Within DFT-PBEsol, Nb (Cccm) is found to have a computed electronic band gap of 0.00 eV. When Nb (phase not stated) is measured, the band gap is 0 eV (a metal, no gap).

Within DFT (LDA), MgGeO3 (Pnma) (on the lattice of MgSiO3) is found to have a computed electronic band gap of 4.55 eV. Experiment gives unstrained MgGeO3 (Pbca) an optical gap of 5.68 eV (polycrystal, 295 K, diffuse reflectance).

Ru₂P₂SeS (P-1) (P-1 order with 57% unlike pairs) was studied in DFT-HSE06, where its computed electronic band gap equals 1.09 eV.

Within r²SCAN-L, D022 TaPd3 (I4/mmm) (at 5 GPa) is found to have a computed electronic band gap of 0.00 eV.